Computed values

r2SCAN run on rocksalt LaSe finished: volume per atom = 28.4 Å³ per atom; vs expt.: volume 27.65 Å³/atom (diffraction)
LDA run on sulvanite Cu₃NbSe₄ in P-43m, no. 215 finished: volume per atom = 20.9 Å³ per atom
PBE run on hexagonal Ti₃GeS₄O in P-6m2, no. 187 finished: volume per atom = 17.8 Å³ per atom
PBEsol run on orthorhombic Li₆CoMnN₄ in I222, no. 23, +1.5% biaxial strain in the (001) plane (remark: doubtful) finished: volume per atom = 8.8 Å³ per atom